Calculated properties

According to r2SCAN, In₄AlP₄Sb in Imm2, No. 44 (at 2 GPa) has a cell length a of 4.164 Å, a b lattice parameter of 4.164 Å, a lattice constant c of 29.39 Å, a mass density of 4.770 g/cm3, a ⟨d_NN⟩ of 2.518 Å and a smallest first-neighbour distance of antimony of 2.734 Å.

At the r2SCAN level, BaCuNiF₆ in C2, No. 5 shows a cell length a of 5.451 Å, a b lattice parameter of 8.971 Å, a lattice constant c of 5.601 Å, a mass density of 4.532 g/cm3, a ⟨d_NN⟩ of 2.018 Å and a conventional unit cell angle β of 92.08 degrees.

According to HSE06, HfTiNi₂Si₂ in R3m, No. 160 (-1% biaxial strain in the (0001) plane) has a cell length a of 3.936 Å, a lattice constant c of 19.67 Å, a mass density of 7.549 g/cm3, a ⟨d_NN⟩ of 2.384 Å, a smallest first-neighbour distance of titanium of 2.368 Å and a longest Ti bond length in the first coordination shell of 2.406 Å.

At the r2SCAN level, Sc8Cd3Ag in C2/m shows a cell length a of 9.243 Å, a b lattice parameter of 9.246 Å, a lattice constant c of 6.794 Å, a mass density of 4.893 g/cm3, a ⟨d_NN⟩ of 3.050 Å and a conventional unit cell angle β of 109.8 degrees.

At the r2SCAN level, Ca2Ag2GaSn3 in Cm (at 0.5 GPa) shows a cell length a of 11.37 Å, a b lattice parameter of 4.620 Å, a lattice constant c of 7.193 Å, a mass density of 6.354 g/cm3, a ⟨d_NN⟩ of 2.894 Å and an average Ag-site bond length (9 nearest neighbors) of 3.030 Å.

At the PBEsol level, Fe₃CoNi₈ in C2/m, No. 12 shows a cell length a of 8.578 Å, a b lattice parameter of 4.911 Å, a lattice constant c of 6.036 Å, a mass density of 9.092 g/cm3, a ⟨d_NN⟩ of 2.450 Å and a conventional unit cell angle β of 90.66 degrees.

At the r2SCAN level, Ta₂Nb₂C₃ in C2/m, No. 12 shows a cell length a of 10.39 Å, a b lattice parameter of 3.141 Å, a lattice constant c of 5.440 Å, a mass density of 11.09 g/cm3, a ⟨d_NN⟩ of 2.166 Å and a conventional unit cell angle β of 100.1 degrees.

At the r2SCAN level, In₄SbSe₃ in I4/mmm, No. 139 (+1% biaxial strain in the (001) plane) shows a cell length a of 5.985 Å, a lattice constant c of 11.69 Å, a mass density of 6.487 g/cm3, a ⟨d_NN⟩ of 2.909 Å, a smallest first-neighbour distance of selenium of 2.868 Å and a longest Se bond length in the first coordination shell of 2.993 Å.

At the r2SCAN level, Bi₂AlS₄I in C2/m, No. 12 shows a cell length a of 12.16 Å, a b lattice parameter of 3.832 Å, a lattice constant c of 10.22 Å, a mass density of 5.494 g/cm3, a ⟨d_NN⟩ of 2.609 Å and a conventional unit cell angle β of 117.2 degrees.

At the PBEsol level, Sr₂CaNAs in Imma, No. 74 shows a cell length a of 7.119 Å, a b lattice parameter of 9.376 Å, a lattice constant c of 7.218 Å, a mass density of 4.195 g/cm3 and a ⟨d_NN⟩ of 2.579 Å.

According to PBEsol, Au₅Zn₄Ge in P4/mmm, No. 123 (at 8 GPa) has a cell length a of 3.094 Å, a lattice constant c of 15.67 Å, a mass density of 14.60 g/cm3, a ⟨d_NN⟩ of 2.677 Å, a smallest first-neighbour distance of gold of 2.657 Å and a longest Au bond length in the first coordination shell of 3.094 Å.

At the r2SCAN+D3(BJ) level, α-Bi₂SeO₅ in Aem2, No. 39 (+4.5% biaxial strain in the (010) plane) shows a cell length a of 11.87 Å, a b lattice parameter of 15.80 Å, a lattice constant c of 5.727 Å, a mass density of 7.138 g/cm3, a ⟨d_NN⟩ of 1.926 Å and a smallest first-neighbour distance of selenium of 1.702 Å. In experiments on Bi2SeO5 (Aem2), a = 11.425, b = 16.244, c = 5.487 Å (293 K, diffraction, on the paper's own axes).

At the HSE06 level, Ba4Mg4AsP3O2 in Amm2 shows a cell length a of 6.151 Å, a b lattice parameter of 6.151 Å, a lattice constant c of 16.73 Å, a mass density of 4.440 g/cm3, a ⟨d_NN⟩ of 2.523 Å and a smallest first-neighbour distance of oxygen of 2.175 Å.

At the r2SCAN level, ZrMoSi₂C₄ in P3m1, No. 156 (P3m1 order with 40% unlike pairs) shows a cell length a of 3.227 Å, a lattice constant c of 11.07 Å, a mass density of 4.848 g/cm3 and a ⟨d_NN⟩ of 1.949 Å.

According to r2SCAN, stannite-type Cu₂CdGeTe₄ (+1.2% biaxial strain in the (001) plane) has a cell length a of 6.257 Å, a lattice constant c of 11.82 Å, a mass density of 5.903 g/cm3, a ⟨d_NN⟩ of 2.623 Å, a smallest first-neighbour distance of copper of 2.581 Å and a longest Cu bond length in the first coordination shell of 2.581 Å. Experimentally, unstrained Cu2CdGeTe4 (tetragonal, I-42m) has a = 6.114 Å (XRD) and a density of 6.05 g/cm³.

At the r2SCAN+rVV10 level, CSe₂ (carbon diselenide) in Pnma, No. 62 shows a cell length a of 8.619 Å, a b lattice parameter of 6.734 Å, a lattice constant c of 5.915 Å, a mass density of 3.288 g/cm3, a ⟨d_NN⟩ of 1.693 Å and a smallest separation between any carbon atom and another atom of 1.693 Å.